Q: What does HSE06 give for Sb incorporated on the Mo sublattice in ordered W₀.₅Mo₀.₅Se₂ in P1̄ (1 in 4) (remark: doubtful: the step to a band edge, which was taken from another method's bands, may not hold here)?
A: The calculated gap between filled and empty levels is 0.000 eV.

Task: estimate the PBE result for the (110) surface of zinc-blende GaAs in F-43m (10.2 Å film).
Answer: calculated band gap 0.86 eV
When bulk GaAs (cubic, F-43m) is measured, the band gap is 1.42 eV (direct).

Task: estimate the PBEsol result for Ir₃Pt in Pmmn.
Answer: volume 14.3 Å³ per atom

Q: What does PBE+rVV10L give for Fe₈SnGeSi₆ in R3?
A: The density of states within about 0.4 eV of the Fermi level is 0.740 states/eV per atom, the spin polarisation near the Fermi level is -44.11 % and the largest spin moment on one atom is 1.816 μB.

Q: What does r2SCAN give for Ge incorporated on the Si sublattice (site 5 of 7) in MoCoNi₃Si₇ in R3m (1 in 21)?
A: The density of states within about 0.4 eV of the Fermi level is 0.406 states/eV per atom.

Task: estimate the PBE result for a (100)-oriented film of TiAl₄ (about 11 Å thick ({210} on the underlying cubic axes), with Ag for the outermost Al).
Answer: density of states within about 0.2 eV of the Fermi level 0.585 states/eV per atom

Task: estimate the PBEsol result for Sc3Ga2N5 in C2/m.
Answer: transverse speed of sound in a polycrystal 4.863 km/s and elastic Debye temperature 731.9 K

Task: estimate the PET-OMAD-S (machine-learned potential) result for Ti₂WSi₂Ge₄ in C2.
Answer: transverse speed of sound in a polycrystal 3.639 km/s and elastic Debye temperature 489.4 K

Q: What does PBEsol give for neutral As on the Al site in zinc-blende aluminum arsenide in F4̄3m (54-atom cell, Al-rich) (remark: doubtful: it includes the strain energy of another functional's geometry)?
A: The formation energy is 3.03 eV.

Q: What does r2SCAN+D3(BJ) give for Zn incorporated on the Al sublattice in In₂AlGaTe₄ in P3m1 (1 in 4) (remark: doubtful: the moment doesn't fit the electron count, so bands are partly filled on this k-mesh)?
A: The net spin moment of the cell is 0.559 μB and the largest spin moment on one atom is 0.034 μB.

Q: What does PBE give for the (11-20) surface of InGaAl2N4 in P3m1 (4.8 Å film)?
A: The calculated band gap is 1.12 eV.

Task: estimate the r2SCAN result for the (11-20) surface of TaSi3C4 in P3m1 (6.3 Å film) (remark: doubtful: it includes the strain energy of another functional's geometry).
Answer: surface energy 2.32 J/m²

Task: estimate the PBE+D3(BJ) result for epsilon-InSe in P-6m2.
Answer: lattice constant a 4.035 Å and lattice constant c 16.61 Å
Measurements on InSe (P-6m2) find a = 4.005, c = 16.64 Å (X-ray diffraction).

Task: estimate the PBEsol result for a neutral O vacancy in tetragonal gamma-lithium aluminate (32-atom cell).
Answer: mean outward shift of the defect site's first shell of neighbours 0.011 Å and largest shift of a host atom 0.266 Å

Q: What does LDA give for InAl₄GaN₆ in Pm (remark: doubtful: it includes the strain energy of another functional's geometry)?
A: The energy of mixing from InGa5N6 and InAl5N6 in the Pm structure is -1.513 meV/atom.

Q: What does PBEsol give for the (10-10) surface of CoAl in R-3m (3.9 Å film)?
A: The magnetic moment is 0.43 μB per atom.

Q: What does MACE-MPA-0 (machine-learned potential) give for a neutral Cl vacancy (12-fold site) in orthorhombic barium chloride (24-atom cell, Cl-rich)?
A: The formation energy is 3.78 eV.

Task: estimate the PBE result for neutral Co on the Ge site in ordered CoGe₀.₂₅Si₀.₇₅ in R3 (32-atom cell, from the pure elements).
Answer: formation energy 1.02 eV

Task: estimate the PET-OMat-S (machine-learned potential) result for TaNb2Cr3N6 in P31m.
Answer: formation energy -0.64 eV per atom

Q: What does r2SCAN give for a neutral Al vacancy (site 3 of 3) in LiAl₅O₈ in Pmna (28-atom cell, from the pure elements) (remark: doubtful: it includes the strain energy of another functional's geometry)?
A: The formation energy is 12.99 eV.

Q: What does revPBE give for a nanosheet of ZrSSe in P3̄m1 (1 layer)?
A: The calculated smallest direct gap is 1.146 eV.

Q: What does PBE give for a neutral O vacancy (4-fold site) in Cu₂CdSnO₄ in P312 (24-atom cell, from the pure elements) (remark: doubtful: it includes the strain energy of another functional's geometry)?
A: The formation energy is 2.89 eV.

Q: What does HSE06 give for the (11-20) surface of GaAl3As3Bi in R3m (4.1 Å film)?
A: The calculated smallest direct gap is 2.471 eV.

Q: What does MACE-MPA-0+D3(BJ) (machine-learned potential) give for O incorporated on the N sublattice (site 2 of 4) in Si₂GeN₄ in P2₁/m (1 in 16)?
A: The substitution energy is -1.67 eV.